Calculated properties

SCAN run on beta-Mn2V2O7 (C2/m) finished: maximum local spin moment = 4.354 μ_B; vs expt.: Mn2V2O7 (alpha, triclinic, P-1): ordered moment 5.19 μB (single crystal, for Mn, 4 K, single-crystal neutron diffraction refinement)
PBEsol+U run on NaCrSe2, (11-20) thin film, with a thickness of about 8 Å, orientation given in the ordered crystal's own axes finished: maximum local spin moment = 3.565 μ_B